Computed values

cubic Ba2TiMoO6 (Fm-3m) | PBE | formation energy per atom -2.73 eV per atom
orthorhombic HfSnO4 (Pmma) | PBE0 | computed lowest direct band-gap energy E_dir 5.486 eV
Sn3GeO8 (P2), +2% uniaxial strain along [010] | rigid-ion Morse (force field) | mean atomic volume 11.3 Å³ per atom
SnMoS4 (P-6m2), at 1.5 GPa | PBE+D3(BJ) | mean atomic volume 18.8 Å³ per atom
rhombohedral ordered PbZr0.5Ti0.5O3 (R3m) | PBEsol | computed lowest direct band-gap energy E_dir 2.692 eV
trigonal ordered Mg0.25Zn0.75O (P3m1), -3.6% biaxial strain in the (0001) plane | rigid-ion Morse (force field) | ΔE vs. the undeformed cell 19.02 meV atom⁻¹ | ⟨σ_∥⟩ (tension positive) -7.617 GPa
orthorhombic ordered Hf0.75Ti0.25N (Cmmm), +1% biaxial strain in the (100) plane | r2SCAN | density of states within about 0.2 eV of the Fermi energy 0.354 states/eV per atom | ΔE vs. the undeformed cell 3.599 meV atom⁻¹ | ⟨σ_∥⟩ (tension positive) 5.446 GPa
EuMg2Sb2 (P-3m1) | PBE | magnetization M 1.40 Bohr magnetons per atom [experiment: saturation moment per atom = 1.4 μB (trigonal CaAl2Si2-type, single crystal, in a saturating field, 1.8 K, isothermal magnetization up to 5.5 T)]
tetragonal Ga2AlNAs2 (I-4m2) | PBE | mean atomic volume 19.1 Å³ per atom
orthorhombic IrPdSi2 (Pmn21) | LDA | density of states within about 0.2 eV of the Fermi energy 0.190 states/eV per atom
monoclinic AgCd2GaO4 (P2/m) | PBEsol | formation energy per atom -1.01 eV per atom
GeSi7 (P-43m) | GFN1-xTB (tight binding) | Hill-averaged shear modulus G_H 44.78 GPa | Young's modulus (Voigt–Reuss–Hill average) 113.7 GPa | stiffness matrix element C11 126.0 GPa | stiffness matrix element C12 59.97 GPa | stiffness matrix element C44 54.93 GPa
Zr2Al3C4 (P63/mmc), +1% biaxial strain in the (11-20) plane | SevenNet-l3i5 (machine-learned potential) | mean atomic volume 12.3 Å³ per atom
Ir2CoAl (P3m1) | LDA (VWN) (remark: doubtful) | magnetization M 0.23 Bohr magnetons per atom
trigonal WTi3Se2Te6 (P3m1) | PET-OMat-S (machine-learned potential) (remark: doubtful: it includes the strain energy of another functional's geometry) | formation energy per atom -0.56 eV per atom
tetragonal Pb3S2Se (I4/mmm) | r2SCAN | computed VBM–CBM gap 0.64 eV
tetragonal Ru2CoPd (P4/mmm) | PET-OMat-S (machine-learned potential) | wavenumber of the lowest-lying optical phonon at the Brillouin zone centre (negative if imaginary) 118.1 cm⁻¹
orthorhombic Ti2Nb2CN3 (Pmmm), +1% uniaxial strain along [010] | PET-OMAD-S (machine-learned potential) | ΔE vs. the undeformed cell 1.666 meV atom⁻¹ | uniaxial stress (tension positive) 5.183 GPa
cubic PbSnHfTiO6 (F-43m) | PBEsol | formation energy per atom -2.47 eV per atom
trigonal IrCuAl2 (P3m1) | SevenNet-0 (machine-learned potential) | wavenumber of the lowest-lying optical phonon at the Brillouin zone centre (negative if imaginary) 87.57 cm⁻¹
monoclinic GeTe3S (Cm) | rev-vdW-DF2 | lattice parameter along the a axis 12.68 Å | cell length b 4.012 Å | lattice parameter c 12.29 Å | crystal density 5.594 g/cm3 | mean nearest-neighbour distance 2.723 Å | β angle of the conventional unit cell 112.2 °
tetragonal ordered GeHf0.5Ti0.5O3 (I4mm), at 6 GPa | MACE-MPA-0 (machine-learned potential) | mean atomic volume 12.9 Å³ per atom
GeSb2S2Te2, nanosheet | PBE (remark: doubtful) | EA 5.02 eV
tetragonal NbAs2 (I4/mmm) | PBEsol | mean atomic volume 16.3 Å³ per atom [experiment: NbAs2 (C2/m): volume = 18.01 Å³/atom (295 K, diffraction)]
thenardite-type Ag2SO4, -2% biaxial strain in the (100) plane | mBJ (remark: doubtful) | directional harmonic mean hole mass ⟨1/m_h*⟩⁻¹ 1.978 m_e
tetragonal Bi2OSBr2 (P-4m2) | r2SCAN+D4 | conduction-band effective mass 0.25 m_e
trigonal ordered Sn0.8Ge0.2SSe (P3m1), -1% uniaxial strain along [11-20] | PBE+D3(BJ) (remark: doubtful: the gap is so narrow that the bands may be crossed or inverted) | computed lowest direct band-gap energy E_dir 0.331 eV
monoclinic Na2CoGaO4 (C2/m), +0.8% uniaxial strain along [010] | PET-OMat-S+D3(BJ) (machine-learned potential) | mean atomic volume 9.9 Å³ per atom
trigonal In2GaScSb4 (P3m1) | PBEsol | mean atomic volume 33.3 Å³ per atom
β-Si3N4 (P63/m), -1.2% biaxial strain in the (0001) plane | PBEsol | wavenumber of the lowest-lying optical phonon at the Brillouin zone centre (negative if imaginary) 165.3 cm⁻¹ | average electronic part of the relative permittivity 4.297 [experiment: unstrained Si3N4 (P63/m): electronic permittivity = 4]
MgAl2N2 (R-3m) | PBE | mean atomic volume 11.5 Å³ per atom
rhombohedral CuAl3 (R-3m) | vdW-DF-cx (remark: doubtful) | density of states within about 0.2 eV of the Fermi energy 0.412 states/eV per atom | average v_F 9.259 10⁵ m/s